Simulation summary

PBEsol gives rhombohedral V4Cr [R-3m] (uniaxially strained by -2% along [0001]) a volume of 13 Å³/atom.
r²SCAN gives monoclinic ZrVSi2O7 [C2] (ferromagnetic (110) sheets with alternating magnetization) a volume of 12 Å³/atom.
r²SCAN predicts that hexagonal BaAg2Sn3 [P6/mmm] has a volume of 27 Å³/atom.
In the lab, unstrained Bi2Te3 (R-3m) shows a volume of 33.87 Å³/atom (diffraction). GFN1-xTB (tight binding) predicts that Bi2Te3 [Fdd2] (+2% biaxial strain in the (100) plane) (remark: doubtful: it relaxed to a cell whose proportions differ from the given one's by over 8%) has a volume of 30 Å³/atom.